DFT results

Formula, Symmetry, Case, Method, Result, experiment
orthorhombic Sn4Ba8S15, "Pca21, orthorhombic", -, PBE+D3, lattice constant a 28.593 Å; lattice constant b 8.457 Å; lattice constant c 25.321 Å, -
CaNb2O6, Pbcn, -, r²SCAN0, static permittivity 18, "static permittivity 22.8 (298 K, component 11, at 5-500 kHz)"
hexagonal Mo3Ni2O8, "P63mc, hexagonal", -, r²SCAN+rVV10, spin moment of Ni 1.62 μB, "ordered moment 1.1 μB (hexagonal, polar honeycomb M2Mo3O8 type, single crystal, for Ni, 2 K, single-crystal neutron diffraction)"
monoclinic Cu4KAsS4, "P21, monoclinic", with r2SCAN cell and atomic positions, PBE0, calculated least direct gap 2.98 eV, -
TaFe2, P63/mmc, -, HSEsol, energy of formation 0.0 eV per atom, formation enthalpy -57.8 kJ/mol
Bi2Hg3S2Cl8, C2/m, on the r2SCAN+rVV10 structure, QSGW, calculated least direct gap 5.46 eV, band gap 3.26 eV (optical measurement)
BeI2, I41/acd, -, PBE+D3, lattice constant a 12.037 Å; lattice constant c 21.319 Å, "a = 12.19, c = 21.325 Å (diffraction)"
transjordanite (dinickel phosphide), -, -, AM05, energy of formation -0.6 eV per atom, "formation enthalpy -184.9 kJ/mol (hexagonal, 298 K)"